DFT results

SCAN run on rhombohedral Ni₂ZrSnO₆ (R3, No. 146), opposite spins on successive (0001) layers finished: calculated energy gap = 2.99 eV
DFT-r2SCAN run on monoclinic TaPCl (Cm, No. 8), +2% equibiaxial strain in (001) finished: calculated energy gap = 0.00 eV
rev-vdW-DF2 run on rhombohedral LaYO₃ (R3̄, No. 148), -1.5% equibiaxial strain in (112̄0) finished: calculated energy gap = 3.96 eV
DFT-HSE06 run on monoclinic SnSi₄O₉ (C2, No. 5), at 3 GPa finished: calculated energy gap = 4.46 eV
DFT-PBEsol run on orthorhombic ordered Sc₀.₆₂₅Ga₀.₃₇₅N (C222, No. 21) finished: calculated energy gap = 1.00 eV
optB86b-vdW run on triclinic C₆H₈N₃O₅Re (P1̄, No. 2) finished: calculated energy gap = 3.27 eV
DFT (LDA) run on Y8Fe (P-62m) finished: calculated energy gap = 0.00 eV
DFT-r2SCAN run on trigonal PbSi₅C₃Ge₃ (P3m1, No. 156), at the lattice parameters of SnSi₅C₃Ge₃ finished: calculated energy gap = 0.00 eV
WC run on tetragonal LaAgSe (P4/nmm, No. 129) finished: calculated energy gap = 0.00 eV
r2SCAN0 run on triclinic C₁₀H₈BCl₂N₂ (P1̄, No. 2), at 2 GPa finished: calculated energy gap = 1.00 eV
r2SCAN+SOC run on tetragonal ZnY₂Pd₃ (P4/mmm, No. 123) finished: calculated energy gap = 0.00 eV
DFT-r2SCAN run on trigonal AgCu₂LaBi₂ (P3̄m1, No. 164) finished: calculated energy gap = 0.00 eV
DFT-r2SCAN run on trigonal La₃LuSc₂O₉ (P3m1, No. 156) finished: calculated energy gap = 3.20 eV
HLE17 run on 4Hc-TaSe₂, +0.5% equibiaxial strain in (0001) finished: calculated energy gap = 0.00 eV; vs measured: unstrained TaSe2 (P63/mmc): band gap 0 eV (a metal, no gap)
LAK run on rhombohedral Y₆OsO₁₂ (R3̄, No. 148) finished: calculated energy gap = 0.00 eV
DFT-HSE06 run on orthorhombic Ag₂MnGaSe₄ (Ama2, No. 40) finished: calculated energy gap = 0.00 eV
DFT-HSE06 run on rhombohedral Po finished: calculated energy gap = 0.00 eV; vs measured: band gap 0 eV (β, simple rhombohedral, metallic, no gap)
DFT-HSE06 run on In2CrTeO8 (Cmmm) finished: calculated energy gap = 1.99 eV
PBEsol+DMFT run on tetragonal Ti₄MnAg₃ (P4/mmm, No. 123) finished: calculated energy gap = 0.00 eV
mBJ run on C10H22 (P-1), at 1.5 GPa finished: calculated energy gap = 9.22 eV
DFT-r2SCAN run on trigonal LaNiO₆Br (P312, No. 149), uud spin arrangement finished: calculated energy gap = 1.07 eV
AM05 run on tetragonal Fe₂AlS₂ (I4/mmm, No. 139), at the lattice parameters of Fe₂TlS₂ finished: calculated energy gap = 0.00 eV
DFT-HSE06 run on tetragonal Ba₂P₂O₅ (P4/mmm, No. 123), at the lattice parameters of Ba₂V₂O₅ finished: calculated energy gap = 0.00 eV
HSE03 run on monoclinic ZrSe₃ (P2₁/m, No. 11) finished: calculated energy gap = 0.85 eV; vs measured: optical gap 1.25 eV (ZrSe3 type)
SOGGA11 run on hexagonal Ti₆ZnBi₂ (P6̄2m, No. 189), at the lattice parameters of Zr₆ZnBi₂ finished: calculated energy gap = 0.00 eV
DFT-HSE06 run on triclinic Mg₃ZnPb₂S₄Se₂ (P1, No. 1), -1.5% equibiaxial strain in (001) finished: calculated energy gap = 2.48 eV
rMGGAC run on tetragonal CdGeAs₂ (P4̄m2, No. 115), at the lattice parameters of ZnGeAs₂ finished: calculated energy gap = 0.17 eV; vs measured: unstrained CdGeAs2 (phase not stated): band gap 0.53 eV (crystalline state, from electrical measurements)
GW (G₀W₀@HSE06) run on trigonal ZrAs₂O₆F₂ (P3̄m1, No. 164), uniaxial strain ε = -1.2% along [0001] finished: calculated energy gap = 7.39 eV
DFT-PBEsol run on Mg6Zn3HgS2Te8 (Cm), -2% biaxial strain in the (100) plane finished: calculated energy gap = 0.41 eV
DFT-HSE06 run on monoclinic BiSbTe₂Se₂ (Cm, No. 8), at 1.5 GPa (remark: doubtful: the cells may differ in a second way, such as a distortion that only some of them made, so their differences needn't come from the stated change) finished: calculated energy gap = 0.00 eV
DFT (LDA) run on hexagonal FeWP₂ (P6₃/mmc, No. 194) finished: calculated energy gap = 0.00 eV
rMS-RPBEl run on HfTaNb4B8 (C2/m) finished: calculated energy gap = 0.00 eV